First-principles data

1. BST 50/50 (BaSrTi2O6) (Amm2, #38): GGA-PBEsol (remark: doubtful: it includes the strain energy of another functional's geometry) ΔEf -3.23 eV per atom
2. wurtzite cadmium(II) telluride(10-10) surface (P6_3mc, #186), 7.9 Å slab: GGA-PBEsol theoretical energy band gap 1.38 eV; vs lab value: CdTe (P63mc): band gap = 1.47 eV (film, UV-Vis absorption)
3. rock-salt ZrN (Fm-3m), Nb substituting for Zr, 1 in 16: PET-OMat-S (machine-learned potential) substitution energy E_sub 1.69 eV
4. MoRu(11-20) surface (P-6m2, #187), 8.3 Å slab: GGA-PBE DOS near EF (about ±0.2 eV) 1.066 states/eV per atom
5. Suzuki phase Na6MnCl8, Mg substituting for Na (Mg_Na), Mg doping level: 16.7%: HSEsol (remark: doubtful: the moment doesn't fit the electron count, so bands are partly filled on this k-mesh) theoretical largest Eg near the Fermi energy 2.947 eV, theoretical E_LUMO − E_HOMO 0.000 eV, net μ_spin per cell 4.25 μB, largest local magnetic moment (spin contribution) 4.074 μB
6. yttrium orthoniobate (YNbO4) (P2/c, #13), (001) facet, 7.9 Å slab: LDA conduction band minimum below the vacuum level 3.79 eV
7. ordered InAs0.25P0.75 (P-43m, #215), Sn substituting for P (Sn_P), 1/12 substitution: vdW-DF-cx theoretical E_LUMO − E_HOMO 0.000 eV
8. Hf5Co4Ni (P4/mmm, #123): LDA (remark: doubtful) largest local magnetic moment (spin contribution) 0.000 μB
9. cesium trichlorotitanate(III) (CsTiCl3) (Pm-3m, #221): GGA-PBEsol (remark: not the ground state) unit cell dimension a 5.000 Å, ρ 3.814 g cm⁻³, average nearest-neighbor distance 2.707 Å, mean nearest-neighbour (NN) distance of chlorine for a coordination number of 2 2.500 Å
10. CdMgS2 (P3m1), neutral S vacancy (next to 3 Cd and 1 Mg), 36-atom cell: HSE06@PBE theoretical largest Eg near the Fermi energy 2.858 eV, theoretical E_LUMO − E_HOMO 2.858 eV
11. Ag2As2S3Te2Se (Cm, #8): GGA-PBE mean nearest-neighbour (NN) distance of tellurium for a coordination number of 4 2.785 Å, mean nearest-neighbour (NN) distance of selenium for a coordination number of 4 2.727 Å
12. alpha-alane (aluminum trihydride), (11-20) facet, 8.8 Å slab: HSE theoretical direct gap Eg,dir 3.686 eV; vs lab value: bulk AlH3 (R-3c): optical gap = 3.72 eV (powder, UV-vis diffuse reflectance absorption edge)
13. ordered Hf0.6Ti0.4N (R-3m, #166), C substituting for N (C_N) (site 2 of 3), C doping level: 20%: TPSS DOS near EF (about ±0.4 eV) 0.359 states/eV per atom
14. CrCS(100) surface (Pmn2_1, #31), 4.3 Å slab: GGA-PBEsol (remark: doubtful: the cell's symmetry or starting geometry may have kept it from a lower structure) surface energy γ 1.10 J/m^2
15. elemental sodium (Na) (Pm-3n, #223): GGA-PBE DOS near EF (about ±0.4 eV) 0.478 states/eV per atom
16. FeCo5 (Cm, #8): WC total magnetic moment per atom 1.73 μB/atom